Simulation summary

Cd₄BeTe₅ (Imm2, #44) was studied in r2SCAN+rVV10, where its calculated bandgap equals 1.45 eV.

KSbS₂ (C2/c, #15) was studied in r2SCAN, where its ρ_calc equals 3.13 g/cc, its energy relative to competing phases equals -30 meV/atom and its cohesive energy equals 3.20 eV/atom. When KSbS2 (C2/c) is measured, the density is 3.19 g/cm³ (direct density measurement).

Within r2SCAN, the (10-14) Ta₂Cr₂C₃ surface (R-3m, #166) is found to have an E_surf of 2.15 J/m².

Within r2SCAN, the (010) surface of Zn2TeS (Cm) is found to have an ionization potential (IP) of 5.77 eV.

TlPbSe₂ (Pmmn, #59) was studied in HSE06 with spin-orbit coupling, where its calculated bandgap equals 0.00 eV.

Within derived from the RPA on the spins' coupling (on r2SCAN+U's orbitals), SrBiFeTiO₆ (R3, #146) is found to have a RPA energy of the ferromagnetic state relative to the most stable antiparallel order of 10 meV per magnetic atom.

Al₇BN₈ (Cm, #8) was studied in diffusion Monte Carlo on cohesion (with LDA's fixed nodes, against r2SCAN), where its ΔE_coh (DMC − DFT) equals 0.01 eV/atom.

Within r2SCAN, Y3GaO (Cmcm) is found to have a B_0 of 85 GPa.

Within UppASD on a fit to orders in HSE06, CaFeO₂ (P-42₁m, #113) is found to have a T_N used for spin dynamics of 399 K, a highest magnon frequency at room temperature of 9.7 THz and a magnon linewidth at the top of the spin-wave spectrum (300 K) of 1.9 THz.

the (001) La₂Co₂O₃Se₂ surface (I4/mmm, #139) was studied in r2SCAN (remark: may be polar), where its E_surf equals 1.55 J/m².

Cu3Se2 (P-421m) was studied in r2SCAN (remark: the magnetic order is undecided), where its largest atomic magnetic moment equals 0.12 μB, its spontaneous magnetization equals 0.07 T, its magnitude of the spin polarisation of the Fermi-level density of states equals 25 % and its min(E_non-FM) − E_FM equals 2 meV per magnetic atom.

Within r2SCAN, Mn3Co3Ga2 (R3m) is found to have a largest atomic magnetic moment of 3.41 μB, a spontaneous magnetization of 0.74 T, a magnitude of the spin polarisation of the Fermi-level density of states of 56 % and a min(E_non-FM) − E_FM of -108 meV per magnetic atom.

Within the RPA on a reaction (on r2SCAN's orbitals), A15 Mo3Ge (Pm-3n) is found to have an energy released on reaction with solid S (RPA) of 1.34 eV per S atom.

Ti₃SiN₂ (P6₃/mmc, #194) was studied in r2SCAN, where its total magnetic moment per atom equals 0.00 μB per atom.

NaNi₃O₅ (Pnma, #62) was studied in r2SCAN, where its ρ_calc equals 5.22 g/cc, its energy relative to competing phases equals 38 meV/atom and its cohesive energy equals 4.46 eV/atom.

Within r2SCAN+U+rVV10, rutile titania (P4₂/mnm, #136) is found to have a mean atomic volume of 10.4 A^3/atom. Experiment gives it a volume of 10.39 Å³/atom (300 K, diffraction).